We ran HSE06 on In3S4 [C2/m, monoclinic] (remark: doubtful: it includes the strain energy of another functional's geometry) and found that its E_form is -0.57 eV atom⁻¹. When Ba2Y2Si2O [I4/mmm] is calculated with HSE06 (remark: doubtful: it includes the strain energy of another functional's geometry), the E_form is -1.37 eV atom⁻¹. We ran PET-OMAD-S (machine-learned potential) on KSb [P2_1/c, monoclinic] and found that its E_form is -0.42 eV atom⁻¹. Experimentally, it has a formation enthalpy of -83 kJ/mol (298 K, thermochemical tables). We ran r2SCAN on Fe2Co4AlIn [P4/nmm, tetragonal] and found that its E_form is -0.19 eV atom⁻¹. When LaPb2BiO6 [R-3] is calculated with r2SCAN, the E_form is -1.79 eV atom⁻¹. We ran RPA@r2SCAN on AlSnO3 [P-31m, trigonal] and found that its E_form is -2.44 eV atom⁻¹. We ran HSE06 on MgCo2Si [Fm-3m, cubic] (remark: doubtful: it includes the strain energy of another functional's geometry) and found that its E_form is -0.11 eV atom⁻¹. When Ba2ZrTiO6 [P4/mmm] is calculated with MACE-MPA-0+D3(BJ) (machine-learned potential), the E_form is -3.37 eV atom⁻¹. We ran RPA@r2SCAN on Mo2GaC [R-3m] and found that its E_form is -0.05 eV atom⁻¹. We ran HSE06 on Mg3RuPd2Pb3 [P-62m, hexagonal] (remark: doubtful: it includes the strain energy of another functional's geometry) and found that its E_form is -0.32 eV atom⁻¹. We ran r2SCAN on YPd2Al [P6_3/mmc, hexagonal] and found that its E_form is -0.98 eV atom⁻¹. We ran PET-OMat-S (machine-learned potential) on IrCu2Ni [I4/mmm, tetragonal] and found that its E_form is 0.16 eV atom⁻¹. We ran SevenNet-l3i5 (machine-learned potential) on AlMo5 [Cmmm, orthorhombic] and found that its E_form is -0.07 eV atom⁻¹. When TaW2Al [Fm-3m, cubic] is calculated with r2SCAN, the E_form is 0.13 eV atom⁻¹. When In2Al6P5As3 [P3m1] is calculated with rSCAN (remark: doubtful: it includes the strain energy of another functional's geometry), the E_form is -0.60 eV atom⁻¹. We ran SOGGA11 on Hf2NbNi4Ge4 [Immm] (remark: doubtful: it includes the strain energy of another functional's geometry) and found that its E_form is -0.61 eV atom⁻¹.